Computed values

Task: estimate the MACE-MPA-0 (machine-learned potential) result for BaLaMg2 (P4/mmm).
Answer: shear modulus (Hill average) 14.40 GPa, Young's modulus (Hill average) 36.32 GPa, elastic constant C11 55.62 GPa, elastic constant C12 1.77 GPa, elastic constant C13 18.56 GPa and elastic constant C33 39.30 GPa

Q: What does r2SCAN meta-GGA give for monoclinic CsBrF2 (C2/m)?
A: The highest zone-centre vibration of the computed cell is 452.9 cm⁻¹.

Q: What does vdW-DF-C09 give for tetragonal aluminum gallium selenide AlGaSe5 (I-4) (remark: without LO-TO splitting)?
A: The highest zone-center phonon frequency is 368 cm⁻¹.

Q: What does DFT (PBEsol) give for orthorhombic Ca-La-Ni compound CaLaNi (Cmcm)?
A: The formation energy is -0.19 eV per atom.

Q: What does HSE06 hybrid DFT give for CuPt-type AgPd?
A: The density of states within about 0.2 eV of the Fermi level is 0.341 states/eV per atom and the mean Fermi velocity is 8.293 10⁵ m/s.

Task: estimate the MS2 result for tetragonal potassium indium hydride K2InH5 (P4/mmm).
Answer: formation energy -0.12 eV per atom

Q: What does MS-PBEl give for trigonal Sr-La-Ag-Sn compound SrLaAg2Sn2 (P-3m1)?
A: The density of states within about 0.2 eV of the Fermi level is 0.461 states/eV per atom.

Task: estimate the HSE06 hybrid DFT result for tetragonal Mg2PbGeBi4 (I-4).
Answer: formation energy 0.03 eV per atom

Q: What does HSE06+D3 give for 2H-chromium disulfide (P63/mmc) (applied [11-20]–[0001] shear of +3.6%) (remark: without LO-TO splitting)?
A: The highest zone-center phonon frequency is 555 cm⁻¹.

Q: What does rev-vdW-DF2 give for tetragonal Mg-In compound Mg2In (I4/mmm) (remark: doubtful)?
A: The density of states within about 0.2 eV of the Fermi level is 0.390 states/eV per atom.

Experimentally, unstrained ZnS (8-layer polytype, P63mc) has a volume of 19.71 Å³/atom (diffraction).
Q: What does Stillinger-Weber (force field) give for trigonal ZnS (zinc sulphide) (P3m1) ((11-20) biaxial strain, ε = -1%)?
A: The volume is 19.6 Å³ per atom.

Task: estimate the r2SCAN meta-GGA result for orthorhombic lanthanum cobalt silicide LaCoSi2 (Cmcm).
Answer: volume 18.0 Å³ per atom

Task: estimate the r2SCAN meta-GGA result for Sr2ZnNBi (P21/m).
Answer: formation energy -0.83 eV per atom

Task: estimate the PET-MAD-S 1.6 (machine-learned potential) result for Ba2MgS3 (P-3m1).
Answer: volume 27.3 Å³ per atom

Q: What does r2SCAN meta-GGA give for Ag10InSn (C2/m) (-1.5% biaxial strain in the (001) plane) (remark: doubtful)?
A: The energy relative to the unstrained cell is 1.466 meV/atom.

Task: estimate the SevenNet-l3i5 (machine-learned potential) result for In3Al2NSb4 (Imm2).
Answer: volume 28.9 Å³ per atom

Q: What does TASK give for tetragonal NiCoTe2O2 (P4mm) (+2.4% (001) biaxial strain, out-of-plane dimension fixed)?
A: The net magnetic moment is 0.59 μB per atom.

Task: estimate the r2SCAN meta-GGA result for orthorhombic IrCoRu2Mo2Si6 (Fmm2) (applied [010]–[001] shear of +1.2%).
Answer: mean distance to the nearest neighbour 2.384 Å, shortest distance from Ir to its first shell of neighbours 2.473 Å and longest distance from Ir to its first shell of neighbours 2.526 Å

Q: What does r²SCAN+rVV10 give for orthorhombic TiTaCN (Imm2)?
A: The density of states within about 0.2 eV of the Fermi level is 0.498 states/eV per atom and the mean Fermi velocity is 2.273 10⁵ m/s.

Q: What does r2SCAN meta-GGA give for orthorhombic Ta-Pd compound TaPd5 (Cmmm) ((010) biaxial strain, ε = +0.8%)?
A: The density of states within about 0.2 eV of the Fermi level is 0.485 states/eV per atom, the energy relative to the unstrained cell is 1.434 meV/atom and the mean in-plane stress, positive in tension is 1.933 GPa.

Task: estimate the HISS+SOC result for orthorhombic Ga5BAs6 (Pmm2).
Answer: theoretical smallest direct gap 1.609 eV

Task: estimate the DFT (PBEsol) result for Y3AgZn2 (P-3m1).
Answer: lowest optical phonon at the zone centre (negative if imaginary) 60.95 cm⁻¹, resistivity from phonons at 300 K (in the basal plane) 55.08 μΩ cm, resistivity from phonons at 300 K (along c) 80.88 μΩ cm, electron-phonon coupling constant λ 0.504 and electrons' mean free path at 300 K 3.019 nm

Task: estimate the DD-PBE0 result for rhombohedral AlB4N5 (R3m) ((0001) biaxial strain, ε = +1%).
Answer: theoretical smallest direct gap 6.029 eV

Task: estimate the AM05 result for CsNbO3 (P4mm) (remark: doubtful).
Answer: hole mass (harmonic mean over directions) 1.615 m_e